Simulation summary

* BeZn3TeS3 in No. 160: PBEsol bulk modulus B0 72 GPa
* IrAl5 in No. 47: LDA density of states within about 0.2 eV of the Fermi energy 0.370 states/eV per atom
* MnSi2 (manganese disilicide) in No. 181, using the VSi2 cell parameters: r2SCAN density of states within about 0.2 eV of the Fermi energy 0.480 states/eV per atom, spin polarisation near the Fermi level -18.57 %, maximum site-projected spin moment 2.039 μB
* cubic perovskite caesium magnesium chloride in No. 221: PBEsol Hill-averaged Poisson ratio 0.244, polycrystalline longitudinal elastic wave velocity vl 4.345 km s⁻¹, aggregate shear-wave velocity VS 2.527 km s⁻¹, Debye temperature from elastic wave velocities 283.9 K
* LiScSTe in No. 156: PBEsol atomic volume 23.2 Å³/atom
* MoSeTe in P63mc: rVV10 bulk modulus B0 46 GPa
* RbCdYF6 in No. 149: HSE06 formation energy per atom -3.32 eV atom⁻¹
* BiAlSb2S6 in No. 160: SevenNet-l3i5+D3(BJ) (machine-learned potential) isotropic shear modulus μ (Hill approximation) 9.13 GPa, Young's modulus E in the Hill approximation 25.53 GPa, elastic modulus C11 65.11 GPa, elastic modulus C12 58.77 GPa, elastic modulus C13 25.12 GPa, elastic modulus C33 48.20 GPa
* wurtzite boron monophosphide in No. 186: LDA atomic volume 11.3 Å³/atom; vs experiment: BP (F-43m): volume 11.77 Å³/atom (diffraction)
* Rb3AuCl2 in No. 71: vdW-DF2 atomic volume 39.6 Å³/atom
* Pd2PtIn3 in No. 164: r2SCAN atomic volume 17.6 Å³/atom
* Zr2SnGeO8 in Cmmm: rSCAN computed bandgap 2.35 eV
* Cs4Pt2S2TeSe in No. 8: r2SCAN computed minimum direct energy gap 1.566 eV
* HfZrW2V4Ge4 in I4mm: PBEsol min. optical phonon freq. at Γ (imag. as negative) 74.02 cm⁻¹
* BaCaZn2Si2 in No. 164: LAK computed bandgap 0.00 eV
* ordered Zr0.25Ti0.75C in No. 65: SOGGA computed bandgap 0.00 eV
* HfPd3 in No. 221: HSE06 (remark: without LO-TO splitting) highest phonon wavenumber at q = 0 (without LO–TO splitting) 202 cm⁻¹
* Fe8Ga2AlZn in P-1: MACE-MPA-0 (machine-learned potential) isotropic shear modulus μ (Hill approximation) 63.77 GPa, Young's modulus E in the Hill approximation 170.6 GPa, Γ-point frequency of the computational cell's topmost phonon branch 323.8 cm⁻¹, energy relative to the composition-weighted average of Fe4GaAl and Fe4GaZn in their C2/m forms -3.749 meV atom⁻¹, Hill-averaged Poisson ratio 0.337, polycrystalline longitudinal elastic wave velocity vl 5.889 km s⁻¹
* ordered AlAs0.25Sb0.75 in No. 121: PBEsol hole effective mass (harmonic mean over directions) 0.183 mₑ, isotropic shear modulus μ (Hill approximation) 30.87 GPa, Young's modulus E in the Hill approximation 78.60 GPa, elastic modulus C11 86.27 GPa, elastic modulus C12 43.47 GPa
* Zn3SeTe2 in No. 186: PET-MAD-S 1.6 (machine-learned potential) atomic volume 26.6 Å³/atom
* Ca2Sn3Al in No. 1: HISS density of states within about 0.4 eV of the Fermi energy 0.361 states/eV per atom
* ordered Mg3Ga0.5Al0.5 in No. 123: M06-SX computed bandgap 0.00 eV
* YAlWS6 in No. 149: HISS+SOC computed bandgap 0.75 eV
* W3Te in No. 223: LDA bulk modulus B0 258 GPa